{"compound": "MoOBr4", "space_group": "I4", "system": "N substituting for O, 1 in 5", "method": "PBEsol+DMFT", "largest screened d-shell local moment in the paramagnetic phase [Bohr magnetons]": 0.066, "largest equal-time local magnetic moment of any d shell [Bohr magnetons]": 1.702}
{"compound": "monoclinic potassium sodium zinc selenide KNaZnSe2(001) surface", "space_group": "C2/c, monoclinic", "system": "10.8 Å film", "method": "HSE06 hybrid DFT", "E_vac − E_CBM [eV]": 2.35}
{"compound": "monoclinic SnPbGe3Si", "space_group": "Cm, monoclinic", "method": "DFT (PBEsol)", "N(E) within ~0.4 eV of EF [states/eV per atom]": 0.102, "energy of mixing ΔE_mix (reference states: SnGe4Si and SnPb4Si, both in space group Cm) [meV per atom]": 48.55}
{"compound": "tetragonal RuCoNi2Al4 intermetallic", "space_group": "P4/mmm, tetragonal", "method": "DFT (PBEsol)", "N(E) within ~0.4 eV of EF [states/eV per atom]": 0.410, "spin polarisation near the Fermi level [%]": -2.25, "highest spin moment of any atom [Bohr magnetons]": 0.532}
{"compound": "tetragonal Pd2AgSn intermetallic", "space_group": "P4/mmm, tetragonal", "system": "Au substitutional on Pd (next to 8 Pd and 4 Sn), 1 in 16", "method": "HSE06 hybrid DFT", "remark": "doubtful: it includes the strain energy of another functional's geometry", "substitution energy E_sub [eV]": 0.78}
{"compound": "hexagonal Nb2CoNi3 intermetallic", "space_group": "P6_3/mmc, hexagonal", "method": "PBEsol+DMFT", "largest screened d-shell local moment in the paramagnetic phase [Bohr magnetons]": 0.360, "largest equal-time local magnetic moment of any d shell [Bohr magnetons]": 1.768, "quasiparticle mass enhancement": 1.384}
{"compound": "trigonal TeAsCl", "space_group": "P3m1, trigonal", "method": "LDA+SOC", "me* [mₑ]": 0.19}
{"compound": "orthorhombic CoNi3GeSi3", "space_group": "Pmm2, orthorhombic", "system": "Ag substitutional on Ni (10-fold site), 1 in 12", "method": "HSE06 hybrid DFT", "N(E) within ~0.4 eV of EF [states/eV per atom]": 0.134}
{"compound": "tetragonal silver tin antimonide AgSn5Sb4", "space_group": "I4/mmm, tetragonal", "method": "BEEF-vdW", "remark": "doubtful: it includes the strain energy of another functional's geometry", "formation enthalpy [eV atom⁻¹]": 0.08}
{"compound": "Sb2SeTe2", "space_group": "C2/m", "system": "sheet, 2 layers", "method": "DFT-LDA", "ionization potential (IP) [eV]": 5.12}
{"compound": "Sc4In2Al2ON7", "space_group": "R3m", "system": "far pair", "method": "HSE06 hybrid DFT", "remark": "doubtful: it includes the strain energy of another functional's geometry", "pair interaction energy (negative = attractive) [eV]": 0.524}
{"compound": "K2AgAuS2", "space_group": "C2/m", "system": "(010) surface, 6.3 Å film", "method": "HSE06 hybrid DFT", "average nearest-neighbor distance ⟨dNN⟩ [Å]": 2.619, "slab thickness between the outermost nuclei [Å]": 3.765, "shortest interatomic distance [Å]": 2.331}
{"compound": "MoVS2Se2", "space_group": "Pm", "system": "neutral S-on-Mo antisite (next to 4 S and 2 Se), 24-atom cell", "method": "r2SCAN meta-GGA", "N(E) within ~0.4 eV of EF [states/eV per atom]": 0.275, "spin polarisation near the Fermi level [%]": -25.34, "total magnetic moment per cell [Bohr magnetons]": 3.918, "highest spin moment of any atom [Bohr magnetons]": 1.001}
{"compound": "monoclinic indium tantalate", "space_group": "C2/m, monoclinic", "system": "Hf substitutional on Ta, 1 in 6", "method": "r2SCAN meta-GGA", "total magnetic moment per cell [Bohr magnetons]": 1, "highest spin moment of any atom [Bohr magnetons]": 0.720}
{"compound": "monoclinic NaLiMgZrSe4", "space_group": "P2/m, monoclinic", "method": "HSE06 hybrid DFT", "formation enthalpy [eV atom⁻¹]": -1.45}
{"compound": "Zn2Cd4S5Se", "space_group": "P1", "method": "HSE06 hybrid DFT", "θD from the mean sound velocity [K]": 252.0}
{"compound": "monoclinic indium gallium aluminum phosphide InGa5Al2P8", "space_group": "Pm, monoclinic", "system": "neutral In on the Ga site (site 4 of 5), 32-atom cell", "method": "M06-SX", "theoretical width of the largest electronic gap close to EF [eV]": 2.137, "theoretical energy gap between occupied and unoccupied states [eV]": 2.137}
{"compound": "monoclinic BaSrAg2Sb2Se6", "space_group": "Pm, monoclinic", "method": "HSE06 hybrid DFT", "hole conductivity effective mass (directional harmonic mean) [mₑ]": 0.899, "highest phonon frequency at q = 0 for the cell used in the calculation [cm-1]": 184.8, "energy of mixing ΔE_mix (reference states: BaAgSbSe3 and SrAgSbSe3, both in space group P21/m) [meV per atom]": 2.671}
{"compound": "orthorhombic lanthanum cobalt platinum germanide La2CoPtGe4", "space_group": "Amm2, orthorhombic", "method": "DFT (PBEsol)", "remark": "without LO-TO splitting", "maximum zone-center phonon frequency (no LO-TO splitting) [cm-1]": 275}
{"compound": "Pb2SeTe", "space_group": "I41/amd", "method": "HSE06 hybrid DFT", "theoretical Eg [eV]": 0.82, "experiment": "PbSe0.5Te0.5 (alloy, Fm-3m): band gap = 0.3 eV (300 K, optical gap)"}
{"compound": "rhombohedral Ba2PtNi intermetallic", "space_group": "R3m, rhombohedral", "system": "(11-20)-oriented surface, 4.3 Å film", "method": "DFT-LDA", "N(E) within ~0.2 eV of EF [states/eV per atom]": 1.067}
{"compound": "Na3AuO2", "space_group": "P42/mnm", "system": "Cd substituting for Au, 1 in 8", "method": "r2SCAN meta-GGA", "substitution energy E_sub [eV]": 0.92}
{"compound": "trigonal cesium thallium zinc antimonide CsTlZn2Sb2", "space_group": "P-3m1, trigonal", "system": "neutral Zn on the Sb site, 24-atom cell", "method": "vdW-DF-C09", "remark": "doubtful", "total magnetic moment per cell [Bohr magnetons]": 0.000, "highest spin moment of any atom [Bohr magnetons]": 0.000}
{"compound": "MgZr", "space_group": "P4/nmm", "system": "(101) surface, 8.7 Å film", "method": "vdW-DF3-opt1", "workfunction [eV]": 3.69}